DFT results

We ran rev-vdW-DF2 on ordered CdS0.5Se0.5 (space group P-4m2) (+1% strain applied along the [001] axis) and found that its computed energy gap is 0.6 eV.
We ran optB88-vdW on ordered In0.5Ga0.5N (space group R-3m) (+2% strain applied along the [0001] axis) and found that its computed energy gap is 0.3 eV. In experiments on In0.5Ga0.5N (alloy, wurtzite, P63mc), the band gap is 1.75 eV (film, 295 K, optical absorption).
When cubic double perovskite Ba2ZnWO6 is calculated with PBEsol, the computed energy gap is 2.9 eV.
We ran LDA on cubic TaC (at p = 5 GPa) and found that its computed energy gap is 0.0 eV.
When half-Heusler LiZnP (-1.5% strain applied along the [111] axis) is calculated with WC, the computed energy gap is 1.1 eV. Experimentally, unstrained LiZnP (F-43m) has a band gap of 2.04 eV (direct).
When GaAs (-2.4% strain applied along the [110] axis) is calculated with GW (G0W0 from PBE), the computed energy gap is 1.3 eV. Experimentally, unstrained GaAs (F-43m) has a band gap of 1.42 eV (298 K, direct).
We ran HSE06@PBE on AgAlS2 (space group P3m1) (-0.75% strain applied along the [0001] axis) and found that its computed energy gap is 2.9 eV. Measurements on unstrained AgAlS2 (chalcopyrite, I-42d) find a band gap of 3.13 eV.
When cubic BAs (+1% equibiaxial strain in (001)) is calculated with PBEsol, the computed energy gap is 0.9 eV. As measured, unstrained BAs (cubic, F-43m) has a band gap of 1.81 eV.
We ran PBEsol on β-BeO and found that its computed energy gap is 7.1 eV. Experiment gives BeO (P63mc) a band gap of 10.6 eV.
When ordered Sn0.5Si0.5O2 (space group I-4) is calculated with PBE0@PBE, the computed energy gap is 5.9 eV.
We ran LDA on MgCNi3 (space group Pm-3m) (at 6 GPa) and found that its computed energy gap is 0.0 eV. In the lab, MgCNi3 (Pm-3m) at ambient pressure shows a band gap of 0 eV (a metal, no gap).
We ran PBE0 on NaZnN (space group F-43m) and found that its computed energy gap is 1.0 eV.